DFT results

When Cs2TlInF6 [C2/m] is calculated with r²SCAN, the theoretical band gap is 4.74 eV. Experimentally, Fe2GeO4 (Fd-3m) has an ordered moment of 3 μB (for Fe, give or take 0.1, in a non-coplanar order with six propagation vectors, by neutron diffraction, on a single crystal). We ran r²SCAN on Fe2GeO4 [Fd-3m, #227] and found that its largest atomic moment is 3.46 μB, its magnetisation is 1.27 T and its size of the spin polarisation at Fermi level is 99 %. We ran r²SCAN+rVV10 on Zr2OSe3 [P-3m1, #164] and found that its net magnetic moment is 0.00 μB/atom. When Rb2RuBr4F2 [I4/mmm, #139] is calculated with a test of r²SCAN+rVV10's magnetic order (no splitting calculated), the mean altermagnetic splitting in HSE06 is 0.000 eV. We ran r²SCAN on Gd2AlGe2 [Immm] and found that its density is 7.43 g/cm³, its energy above competing phases is 10 meV/atom, its cohesive energy is 4.66 eV/atom and its states at Fermi level is 0.31 per eV per atom. We ran r²SCAN+U on NaNi(SO4)F [C2/c, #15] and found that its spin polarisation of a current along its best direction is 0.0 %, its largest altermagnetic splitting is 0.00 eV, its mean altermagnetic splitting is 0.000 eV and its lead of the best altermagnetic order over the best other is -1.8 meV per magnetic atom. When RbAgPd2F6 [R32] is calculated with HSE, the theoretical band gap is 3.68 eV. When YFe4P2 [P42/mnm, #136] (double counting: fixed, kelvin: 600) is calculated with PBEsol+DMFT at 600 K with a fixed double counting, paramagnetic, the paramagnet's gap by DMFT is 0.0 eV, the mass enhancement by DMFT is 2.5, the electronic heat capacity coefficient γ by DMFT, per formula unit is 74.6 mJ/(mol K²), the paramagnet's largest lasting local moment along one axis by DMFT is 1.1 μB and the largest instantaneous local moment along one axis by DMFT is 2.08 μB. We ran r²SCAN+rVV10 on MnCo4Al3 [Im-3m, #229] and found that its density is 6.87 g/cm³, its energy above competing phases is 22 meV/atom, its cohesive energy is 4.76 eV/atom and its states at Fermi level is 0.41 per eV per atom. We ran G0W0@r²SCAN on ordered Mg0.5Zn0.5S [Pmc21, #26] and found that its theoretical excess of the least direct gap over the band gap by G0W0, before the exciton is 0.00 eV. We ran r²SCAN+rVV10 on PbB2O3F2 [Pba2, #32] and found that its theoretical band gap is 5.41 eV. We ran r²SCAN on CdMnIrO6 [P-31c, #163] and found that its volume is 11.7 Å³/atom.